Calculations on MgZn3S4 (P3m1) (-1.5% biaxial strain in the (0001) plane) with DFT-PBEsol yield a volume of 20 Å³ per atom. Calculations on ordered PtGe0.5Si0.5 (No. 26) (-0.75% uniaxial strain along [010]) with DFT (LDA) yield a density of states within about 0.4 eV of the Fermi energy of 0.249 states/eV per atom, an E_strain of 0.603 meV atom⁻¹ and an applied uniaxial stress (σ > 0 for tension) of -1.364 GPa. With DFT-PBEsol, we obtain for Hf2SnO6 (No. 164) (on the lattice of Hf2TiO6) a conduction-band effective mass of 0.98 m₀. With DFT-PBEsol, we obtain for wurtzite CdS (P63mc) (-1.2% biaxial strain in the (11-20) plane) (remark: doubtful) a ⟨ε_∞⟩ of 6.248 and a mean long-wavelength refractive index of 2.500. In experiments on unstrained CdS (P63mc), the refractive index is 2.5 (average index). In experiments on unstrained CdS (wurtzite, P63mc), the electronic permittivity is 5.31. With LAK, we obtain for Fe2PtNi (No. 47) (+0.8% biaxial strain in the (010) plane) a density of states within about 0.2 eV of the Fermi energy of 0.565 states/eV per atom, an average Fermi velocity of 4.687 10⁵ m/s, a spin polarization P close to the Fermi level of -57.86 % and a maximum site-projected spin moment of 3.124 μ_B. Calculations on CdZnSSe (No. 187) (on the lattice of GeZnSSe) with HSE03 yield a calculated minimum direct band gap of 1.464 eV. As measured, Cd0.5Zn0.5S0.5Se0.5 (wurtzite, P63mc) has a band gap of 2.43 eV (film, 300 K, optical transmission). With DFT-PBEsol, we obtain for Ga2PC2 (No. 139) (on the lattice of Ga2BC2) a mean nearest-neighbor separation of 1.794 angstrom and an average nearest-neighbor distance at the 2-coordinate P site of 1.662 angstrom. With GW (G0W0 from PBE), we obtain for LiSrGaP2 (No. 119) (+2% uniaxial strain along [110], other dimensions held) a calculated energy band gap of 1.2 eV. With DFT-PBEsol, we obtain for MgGeN2 (No. 166) a static ε_r of 22. With GFN1-xTB (tight binding), we obtain for Sn5Ge3 (P-43m) a volume of 30 Å³ per atom. Calculations on HfGeO4 (P21/c) with revPBE (remark: doubtful: it includes the strain energy of another functional's geometry) yield an E_form of -2.3 eV per atom. Calculations on Al3P2As (No. 156) with WC yield a conduction-band effective mass of 0.31 m₀.